{"compound": "C11H12N6O3", "space_group": "Cc", "method": "HSE06 hybrid DFT", "theoretical least direct gap [eV]": 4.18, "theoretical band gap with spin-orbit coupling [eV]": 4.15}
{"compound": "Pd₂V₅Ti", "space_group": "P-4m2, No. 115", "method": "r2SCAN meta-GGA", "width of hyperbolic range [eV]": 0.00, "mean interband ε2 from 800 to 2500 nm": 65}
{"compound": "Cs2CaYbSb2", "space_group": "P-4m2", "method": "r2SCAN+rVV10", "nearest neighbours (Ca–Sb) [Å]": 3.15, "nearest neighbours (Yb–Sb) [Å]": 3.15, "nearest neighbours (Cs–Sb) [Å]": 3.91}
{"compound": "AuKBr₂", "space_group": "R-3m, No. 166", "method": "r2SCAN+rVV10 shifted to the HSE06 gap", "refractive index at 589 nm (across c)": 1.60, "refractive index at 589 nm (along c)": 1.85}
{"compound": "BiGdSr₂O₆", "space_group": "P2₁/c, No. 14", "system": "gadolinium-155 Mössbauer spectra", "method": "r2SCAN meta-GGA", "isomer shift against a source in SmPd3 (Gd) [mm/s]": 0.45, "quadrupole coupling (Gd) [mm/s]": 1.42, "field gradient Vzz (Gd) [×10²¹ V/m²]": 3.22, "field gradient's asymmetry (Gd)": 0.66}
{"compound": "Au₃AgPd₂", "space_group": "Fddd, No. 70", "method": "r2SCAN meta-GGA", "states at Fermi level with spin-orbit coupling [per eV per atom]": 0.31}
{"compound": "orthorhombic copper germanate", "method": "r2SCAN+U", "volume [Å³ per atom]": 12.1, "observed": "volume 11.95 Å³/atom (diffraction)"}
{"compound": "Bi2SeS2", "space_group": "Immm", "method": "HSE06 hybrid DFT", "theoretical band gap [eV]": 1.25}